1. Hf2 N5 Nb1 Zr2 (space group #139), P = 2.5 GPa: PBEsol mean density of states in a window of roughly ±0.2 eV centred on EF 0.303 states/eV per atom
2. Bh CoPt, P = 6 GPa: PBEsol mean density of states in a window of roughly ±0.2 eV centred on EF 0.966 states/eV per atom, avg. Fermi velocity vF 3.736 10⁵ m/s, spin polarization P close to the Fermi level -63.35 %, max. atomic spin moment ms 1.869 μ_B; vs experiment: CoPt (P4/mmm): ordered moment = 1.7 μB (for Co, on a powder)
3. Ca1 Ga1 Li1 (space group #187): LDA (VWN) mean density of states in a window of roughly ±0.2 eV centred on EF 0.847 states/eV per atom
4. LaPd2As2 (space group I4/mmm): PBEsol mean density of states in a window of roughly ±0.2 eV centred on EF 0.339 states/eV per atom
5. Br2 Cd1 Ge1 O2 (space group #25): LDA (remark: doubtful) mean density of states in a window of roughly ±0.2 eV centred on EF 0.036 states/eV per atom
6. Sr2TiBiO6 (space group P4/mmm): PBE (remark: doubtful) mean density of states in a window of roughly ±0.2 eV centred on EF 0.064 states/eV per atom
7. Al1 As1 Bi3 Ga2 In1 (space group #8): r²SCAN+SOC (remark: doubtful) mean density of states in a window of roughly ±0.2 eV centred on EF 0.052 states/eV per atom
8. TaVS5 (space group Pmm2), +0.75% shear strain between [100] and [010]: r²SCAN+D3(BJ)-ATM mean density of states in a window of roughly ±0.2 eV centred on EF 0.220 states/eV per atom